Calculated properties

1. HfTiN2 [P4/nmm]: PBE volume 10.8 Å³ per atom
2. InGa3O6 [R3], -1.5% biaxial strain in the (0001) plane: LDA volume 10.0 Å³ per atom
3. MgTi2O4 spinel [Fd-3m]: r2SCAN volume 10.9 Å³ per atom
4. Ti2HfCN2 [Immm]: PET-MAD-S 1.6 (machine-learned potential) volume 10.5 Å³ per atom
5. ScGaP2 [P3m1], external pressure of 6 GPa: MACE-MPA-0 (machine-learned potential) volume 21.7 Å³ per atom
6. rock-salt InN [Fm-3m]: PBE volume 13.2 Å³ per atom [observed: InN (P63mc): volume 15.39 Å³/atom (diffraction)]
7. ordered Na2S0.5Se0.5 [P4/mmm], (001)-plane biaxial strain: -1%: PBEsol volume 23.9 Å³ per atom
8. TaSSe [P6_3mc], external pressure of 1 GPa: r2SCAN+D3(BJ) volume 20.4 Å³ per atom
9. 1T-SnS2: LDA volume 21.6 Å³ per atom
10. Ge3Si7 [Cm], -2% biaxial strain in the (100) plane: PET-MAD-S 1.6 (machine-learned potential) volume 20.3 Å³ per atom
11. ordered Cd0.5Zn0.5Te [P3m1]: PET-MAD-S 1.6 (machine-learned potential) volume 31.8 Å³ per atom
12. GaAs, (001)-plane biaxial strain: -1%: SevenNet-0 (machine-learned potential) volume 23.6 Å³ per atom [observed: unstrained GaAs (F-43m): volume 22.59 Å³/atom (diffraction)]
13. ordered Hf0.5Zr0.5O2 [P-4m2], (100)-plane biaxial strain: +3%: LAK volume 11.9 Å³ per atom
14. Sr2WO5 [Pnma]: MACE-MPA-0 (machine-learned potential) volume 14.4 Å³ per atom
15. CaF2 [Fm-3m], (001)-plane biaxial strain: -1%: SevenNet-0+D3(BJ) (machine-learned potential) volume 13.5 Å³ per atom [observed: unstrained CaF2 (Fm-3m): volume 13.58 Å³/atom (diffraction)]
16. BaSrMn2O6 [P-6m2], spins antiparallel between neighbouring (0001) planes: PBEsol volume 12.7 Å³ per atom
17. Sn3C [P3m1]: RPBE volume 25.5 Å³ per atom
18. Pt3Au5 [P4mm]: PBE volume 17.0 Å³ per atom
19. ordered Si0.875Ge0.125 [P-43m]: LDA volume 20.2 Å³ per atom
20. alpha-quartz-type AlPO4: PBE volume 13.7 Å³ per atom [observed: volume 12.86 Å³/atom (diffraction)]
21. PdNiIn2 [P2_1/m]: PBE volume 17.6 Å³ per atom
22. Co2AgAl [Fm-3m]: PBE volume 13.2 Å³ per atom
23. SnGe4C [C2]: optB88-vdW volume 21.9 Å³ per atom
24. MnCl2 [C2/m]: rVV10 volume 22.7 Å³ per atom
25. RhCoAl2 [P4/mmm]: PBEsol volume 12.3 Å³ per atom
26. BaPbO3 [Imma]: PBEsol volume 15.7 Å³ per atom [observed: volume 15.44 Å³/atom (diffraction)]
27. In3Li5O4 [P2]: SevenNet-l3i5 (machine-learned potential) volume 16.7 Å³ per atom
28. ordered In0.5Al0.5Bi [P-4m2], (001)-plane biaxial strain: +1.6%: PET-MAD-S 1.6 (machine-learned potential) volume 35.7 Å³ per atom
29. Pb2ZrTiO6 [Pmm2]: LDA volume 13.2 Å³ per atom
30. BiTe3 [R3m]: GFN1-xTB (tight binding) volume 27.8 Å³ per atom
31. K2HgSnI6 [P4/mmm]: PBE volume 46.1 Å³ per atom
32. Cs2EuAs5 [Cmc2_1]: PBE+U volume 34.0 Å³ per atom